| crystal | symmetry | case | method | remark | result | lab value |
|---|---|---|---|---|---|---|
| Cd7SSe2Te4 | No. 8 | +1.6% biaxial strain in the (001) plane | SevenNet-0 (machine-learned potential) | - | E(ε) − E(0) 1.628 meV/atom; average of the two in-plane principal stresses (tension taken as positive) 0.501 GPa | - |
| LiCuBr2 | No. 115 | +1.5% biaxial strain in the (001) plane, other dimensions held | PBE+D3(BJ) | without LO-TO splitting | highest Γ-point phonon frequency 330 1/cm | - |
| Mo3CrN4 | No. 187 | -1.6% biaxial strain in the (0001) plane | GGA-PBEsol | - | unit cell dimension a 2.744 Å; lattice parameter c 11.17 Å; density ρ 9.022 g/cc; nearest-neighbor distance averaged over all atoms 2.083 Å; minimum first-shell distance around N 2.017 Å; distance from N to its farthest first-shell neighbor 2.180 Å | - |
| Sn2SiGeS8 | No. 47 | - | r²SCAN | - | density of states within about 0.4 eV of the Fermi energy 0.129 states/eV per atom | - |
| rhombohedral GdOF | - | - | r²SCAN | - | net magnetization 2.3 Bohr magnetons per atom | - |
| wurtzite Si0.5Ge0.5 | - | - | r2SCAN+SOC | - | V/N 21 Å³/atom | - |
| Cr3C2N | No. 189 | -1.6% biaxial strain in the (0001) plane | PET-MAD-S 1.6 (machine-learned potential) | - | V/N 8 Å³/atom | - |
| Sn2SeCTe5 | No. 156 | on the lattice of Ge2SeCTe5 | LDA | doubtful | density of states within about 0.2 eV of the Fermi energy 0.229 states/eV per atom | - |
| Li10CoSn3O12 | No. 5 | - | PBE+U | - | net magnetization 0.1 Bohr magnetons per atom | - |
| VMnB4 | No. 47 | - | r²SCAN | - | density of states within about 0.4 eV of the Fermi energy 0.357 states/eV per atom; highest spin magnetic moment among all atomic sites 2.165 Bohr magnetons | - |
| ZrScInC | No. 187 | -1% biaxial strain in the (10-10) plane | GGA-PBEsol | - | density of states within about 0.2 eV of the Fermi energy 0.605 states/eV per atom; E(ε) − E(0) 2.711 meV/atom; average of the two in-plane principal stresses (tension taken as positive) -2.395 GPa | - |
| ordered AlTe0.5Se0.5 | - | two-dimensional (2D) nanosheet | GGA-PBE | doubtful | electron affinity (EA) 3.6 eV | - |
| CoNiO2 | No. 166 | -1.2% biaxial strain in the (11-20) plane | GGA-PBE | - | net magnetization 0.2 Bohr magnetons per atom | - |
| rock-salt YBi | No. 225 | - | GGA-PBEsol | - | V/N 30 Å³/atom | - |
| Cd5ZnS5Se | No. 3 | +1.5% uniaxial strain along [001] | r²SCAN | - | V/N 25 Å³/atom | - |
| KLaO2 | No. 166 | +3.6% biaxial strain in the (10-10) plane, other dimensions held | LDA | doubtful | electron effective mass m* 0.50 mₑ | - |
| CdMgSn2O6 | No. 146 | +1.2% biaxial strain in the (11-20) plane | GGA-PBE | - | electron effective mass m* 0.22 mₑ | - |
| ordered CoGe0.5Si0.5 | No. 4 | +1% biaxial strain in the (001) plane, other dimensions held | SevenNet-0 (machine-learned potential) | - | E(ε) − E(0) 2.635 meV/atom; average of the two in-plane principal stresses (tension taken as positive) 3.483 GPa | - |
| InNaO | No. 123 | +2.25% biaxial strain in the (110) plane | GGA-PBE | - | V/N 18 Å³/atom | - |
| Li2TaNbO6 | No. 146 | +1.5% biaxial strain in the (0001) plane | HSE06@PBE | - | theoretical min. direct gap 6.014 eV | - |
| Sr2TiNbO6 | No. 123 | - | r²SCAN | - | V/N 13 Å³/atom | - |
| CdIn2GeO6 | No. 187 | at 5 GPa | GGA-PBEsol | - | density of states within about 0.2 eV of the Fermi energy 0.087 states/eV per atom | - |
| NaMnO2 | No. 13 | -0.8% biaxial strain in the (010) plane | SevenNet-l3i5+D3(BJ) (machine-learned potential) | - | V/N 11 Å³/atom | unstrained NaMnO2 (C2/m): volume = 10.70 Å³/atom (diffraction) |
| Cs2NaYCl6 | No. 225 | on the lattice of Cs2NaLaCl6 | GGA-PBEsol | - | electron effective mass m* 1.60 mₑ | - |
| Nd2CuO4-type La2PdO4 | - | - | PET-OMat-S (machine-learned potential) | - | V/N 15 Å³/atom | volume = 14.82 Å³/atom (diffraction) |
| ZnInGe | F-43m | on the lattice of LiInGe | LDA | - | density of states within about 0.2 eV of the Fermi energy 0.478 states/eV per atom; average vF 9.772 10⁵ m/s | - |
| Mo2SSe3 | - | sheet | GGA-PBEsol | doubtful | electron affinity (EA) 3.7 eV | - |
| Ti2MoW3Al10 | No. 99 | - | PET-MAD-S 1.6 (machine-learned potential) | - | enthalpy of formation -0.2 eV per atom | - |
| ordered Ta0.875Nb0.125C | No. 12 | +2% biaxial strain in the (001) plane | GGA-PBE | - | distance from Nb to its farthest first-shell neighbor 2.278 Å; εzz (z normal to the (001) plane) -1.290 % | - |
| C | No. 166 | +1% biaxial strain in the (0001) plane | GFN1-xTB (tight binding) | without LO-TO splitting | highest Γ-point phonon frequency 1441 1/cm | unstrained C (diamond, Fd-3m): highest zone-centre phonon = 1332.3 cm⁻¹ (Raman) |
| ordered Sn0.1Ge0.9 | No. 44 | - | PET-MAD-S 1.6 (machine-learned potential) | - | elastic-constant Debye temperature TD 289.8 K | - |
| Ba2ZrSnO6 | No. 123 | +0.5% biaxial strain in the (001) plane | rigid-ion Morse (force field) | - | lowest Γ-point phonon frequency excluding acoustic modes (imaginary reported as negative) 95.36 1/cm | - |